| crystal | symmetry | case | experiment | method | result |
|---|---|---|---|---|---|
| ordered In0.2Ga0.8P | Cm | (010)-oriented surface, slab thickness = 5.8 Å | - | DFT-r2SCAN | surface energy γ 0.90 J/m2 |
| ScAlO3 | R3c | - | - | PBE+rVV10L | directionally averaged hole effective mass (harmonic mean) 1.091 m_e; E_mix (ref. Sc2O3 and Al2O3, both R-3c) 32.79 meV atom⁻¹ |
| ordered TiSi0.5Ge0.5 | C2/m | neutral Ti antisite on the Ge site (Ti_Ge), biaxial ε_∥ = +2.4%, (001) plane in the ordered lattice's basis, cell size 36 atoms | - | DFT-PBE | mean radial shift ⟨Δr⟩ of the defect's first neighbours (negative if inward) -0.041 Å; largest atomic shift in the host crystal 0.422 Å |
| tetragonal strontium titanate | I4/mcm | (100)-oriented surface, slab thickness = 5.5 Å | - | DFT-PBEsol | mean nearest-neighbour distance 1.955 Å; film thickness (nucleus to nucleus) 4.652 Å; shortest interatomic contact 1.768 Å |
| ScV4N5 (scandium vanadium nitride) | P4/mmm | - | - | DFT-PBE | a 7.104 Å; c-axis length 3.074 Å |
| K3Ta2NbO9 (potassium tantalum niobium oxide) | P-3m1 | neutral vacant Ta site (Va_Ta), relative to the pure elements, supercell of 30 atoms | - | DFT-PBE | defect formation enthalpy ΔH_f 16.91 eV |
| SnBiSbTe4 | R3m | neutral Te interstitial, 28-atom cell | - | rev-vdW-DF2 | largest atomic shift in the host crystal 1.571 Å |
| B2 CoFe | Pm-3m | - | a = 2.855 Å (CsCl type (B2)), density 8.2 g/cm³ (wairauite) | DFT-PBE | a 2.841 Å; crystallographic density D_x 8.315 g/cc; mean nearest-neighbour distance 2.460 Å; mean bond length at the Fe site for 8-fold coordination 2.460 Å |
| cobalt aluminide | P63/mmc | substitutional In impurity at the Al site (In_Al), x_In = 25% | - | DFT-PBEsol | a 2.764 Å; c-axis length 7.760 Å; average nearest-neighbor distance at the 12-coordinate dopant site 2.719 Å; relative change in mean atomic volume 7.788 % |
| Co2GaAl | - | (110) film, about 8 Å thick, with Sn for the outermost Al | - | DFT-PBE | density of electronic states g(E) within roughly 0.2 eV on either side of the Fermi level 0.556 states/eV per atom |
| ordered Al0.25In0.75P | P-43m | - | Al0.25In0.75P (alloy, P63mc): band gap 2.05 eV (nanostructure, 300 K, cathodoluminescence) | DFT-HSE06 | calculated band-gap energy 1.93 eV |
| IrNiGe2 | P21/m | (010) surface, 5.4 Å film | - | PW91 | density of electronic states g(E) within roughly 0.2 eV on either side of the Fermi level 0.530 states/eV per atom |
| MgZn2O3 | P21 | neutral O vacancy (site 3 of 3), 24-atom cell, from the pure elements | - | MACE-MPA-0+D3(BJ) (machine-learned potential) | defect formation enthalpy ΔH_f 4.39 eV |
| α′-Ag3In | Pm-3m | (111)-oriented surface, slab thickness = 9.8 Å | - | DFT-PBE | workfunction 4.36 eV |
| In3Al2As2Sb3 | Imm2 | (100)-oriented surface, slab thickness = 6.7 Å | - | DFT-PBE | E_vac − E_VBM 4.71 eV |
| silver | - | (111) thin film, ~10 Å thick, outermost Ag replaced by Sn | - | DFT-PBEsol | workfunction 3.96 eV |
| BiSb3Se2Te4 | - | substitutional Sn impurity at the Sb site (Sn_Sb) (site 1 of 3) in a sheet, 1 of 6 replaced | - | DFT-PBEsol | a 4.172 Å; lattice parameter b 7.244 Å; vertical height h between the lowest and highest atoms 7.063 Å; average nearest-neighbor distance at the 6-coordinate dopant site 2.958 Å; relative variation of the area per atom 0.083 % |
| CdSiAs2 | R3m | (11-20) surface, 8.2 Å film | - | DFT-PBEsol | mean nearest-neighbour distance 2.388 Å; film thickness (nucleus to nucleus) 7.472 Å; shortest interatomic contact 2.266 Å |
| CoCu3 | C2/c | - | - | DFT-PBE | density of electronic states g(E) within roughly 0.2 eV on either side of the Fermi level 0.726 states/eV per atom; spin polarisation near the Fermi level -54.03 %; largest on-site spin moment 1.494 Bohr magnetons |
| FeCu3 | P4/mmm | - | - | DFT-PBE | elastic tensor component C12 73.30 GPa; elastic tensor component C13 117.7 GPa; elastic tensor component C33 191.0 GPa; elastic tensor component C44 83.98 GPa; largest on-site spin moment 2.612 Bohr magnetons; Poisson's ratio (Hill) 0.332 |
| SrAg2Si2 | I4/mmm | (100) surface, 4.4 Å film | - | DFT-PBE | surface energy γ 0.91 J/m2 |
| intermetallic TaMo | Cmmm | substitutional Nb impurity at the Ta site (Nb_Ta), 1 of 16 replaced | - | DFT-PBEsol | a 3.199 Å; lattice parameter b 4.608 Å; c-axis length 4.438 Å; average nearest-neighbor distance at the 8-coordinate dopant site 2.766 Å; relative change in mean atomic volume -0.026 % |
| Ge2N2O | Cmc21 | - | a = 9.312, b = 5.755, c = 5.105 Å (diffraction, on the paper's own axes) | DFT-PBEsol | crystallographic density D_x 4.500 g/cc; mean nearest-neighbour distance 1.804 Å; a 9.375 Å; lattice parameter b 5.795 Å; c-axis length 5.143 Å; mean bond length at the Ge site for 4-fold coordination 1.829 Å |
| BaAg2TiSe4 | I222 | (010) surface, 11.2 Å film | - | DFT-PBEsol | mean nearest-neighbour distance 2.539 Å; film thickness (nucleus to nucleus) 10.84 Å; shortest interatomic contact 2.379 Å |